MgHgS2 [P-4m2], -2% uniaxial strain along [001] | DFT-PBEsol | K0: 59 GPa
Pb3MgSe4 [Pm-3m] | DFT-PBEsol | K0: 56 GPa
ZnSiN2 [P3m1] | DFT (LDA) | K0: 195 GPa
rock-salt CaS [Fm-3m] | DFT-PBEsol | K0: 62 GPa [expt.: bulk modulus = 64 GPa]
Al4AsP3 [P-4m2] | DFT-PBEsol | K0: 83 GPa
zinc-blende ZnTe | PET-OMAD-S (machine-learned potential) | K0: 49 GPa [expt.: bulk modulus = 51 GPa]
zinc-blende InP, at 4 GPa | PET-OMAD-S (machine-learned potential) | K0: 84 GPa [expt.: InP (zincblende, F-43m) at ambient pressure: bulk modulus = 71.1 GPa (ultrasonic)]
Rb2CsCl3 [P-3m1] | PET-OMAD-S (machine-learned potential) | K0: 19 GPa
PtK2Br4 [P4/mmm] | DFT-PBEsol | K0: 12 GPa
RuWSi [F-43m] | MACE-MPA-0 (machine-learned potential) | K0: 269 GPa
Al2PtIr [P4/mmm] | PET-OMat-S (machine-learned potential) | K0: 200 GPa
NiMo3 [Pm-3m] | EAM (force field) | K0: 106 GPa